Computed values

## Rb$_{2}$LiCrI$_{6}$ (rubidium lithium chromium iodide) (space group P$\bar{3}$m1), (10$\bar{1}$0) surface, t$_{film}$ = 6.8 Å
r2SCAN+rVV10 results
EA: 4.06 eV

## γ-MoNa$_{2}$O$_{4}$
DSH results
calculated largest E$_{g}$ near the Fermi energy: 8.145 eV
calculated electronic gap between occupied and empty levels: 8.145 eV
expt.: MoNa2O4 (Fd-3m): optical gap 4.57 eV (absorption edge from [F(R)hv]^2 plot, UV-Vis diffuse reflectance)

## La$_{2}$Ti$_{2}$O$_{7}$ (lanthanum titanium oxide) (space group C2/m)
r²SCAN results
shortest interatomic contact: 1.814 Å

## Zr2TiRh3 (space group Immm), neutral Rh-on-Zr antisite, 36-atom cell
GGA-PBEsol results
D(E) averaged from about 0.4 eV below to about 0.4 eV above E$_{F}$: 0.603 states/eV per atom

## CuSn2 (space group Fm-3m), Pb substituting for Sn, 1 in 16
r²SCAN results
remark: doubtful
D(E) averaged from about 0.4 eV below to about 0.4 eV above E$_{F}$: 0.456 states/eV per atom

## Sc$_{2}$Co$_{12}$P$_{7}$ (scandium cobalt phosphide) (space group P$\bar{6}$)
GGA-PBEsol results
cell length a: 8.821 Å
cell parameter along the c axis: 3.472 Å
expt.: a = 8.973, c = 3.531 Å (X-ray diffraction)

## Ni2CuSb (space group Fm-3m), (110) surface, 6.3 Å film
HSE results
calculated E$_{gap}$: 0.00 eV

## BrCl$_{3}$I$_{4}$Zr$_{4}$ (space group P1)
rVV10 results
E$_{f}$: -1.45 eV/atom